- Au2NiSc3 in P4/mmm, No. 123, Cd atom occupying an Au lattice site, 1 in every 8 substituted: GGA-PBEsol (remark: doubtful) substitution energy 1.1 eV
- Al6PtRh5 in Cmmm, No. 65, neutral Al vacancy defect (next to 6 Al, 1 Pt and 7 Rh), 36-atom simulation cell: r2SCAN meta-GGA density of states within about 0.4 eV of the Fermi level 0.267 states/eV per atom
- wurtzite boron phosphide, Cl atom occupying a P lattice site, 1 in every 36 substituted: GAM calculated widest gap near the Fermi level 0.393 eV, calculated gap between filled and empty levels 0.000 eV [measured: undoped BP (F-43m): band gap 2.0 eV (300 K)]
- AgPt3 in I4/mmm, No. 139, Pb atom occupying an Ag lattice site, dopant: Pb, 20%: HLE17 density of states within about 0.4 eV of the Fermi level 0.999 states/eV per atom
- Ca4NBiSe in Cmcm, No. 63, Sn atom occupying a Bi lattice site, 1 in every 4 substituted: GGA-PBEsol (remark: doubtful) net spin moment of the cell 0.216 μB, largest spin moment on one atom 0.061 μB
- Ir3RuNb2 in P2/m, No. 10: GGA-PBEsol (remark: doubtful: it relaxed to a cell whose proportions differ from the given one's by over 8%) density of states within about 0.4 eV of the Fermi level 0.544 states/eV per atom
- ZnLi3Co8Ge4 in I4/mmm, No. 139: GGA-PBEsol bulk modulus 139 GPa
- RhAs, (100) film, about 11 Å thick, with P for the outermost As: GGA-PBEsol mean distance to the nearest neighbour 2.375 Å, height between the outermost atoms 10.11 Å, distance from a replaced site to the nearest atom of the rest of the film 2.304 Å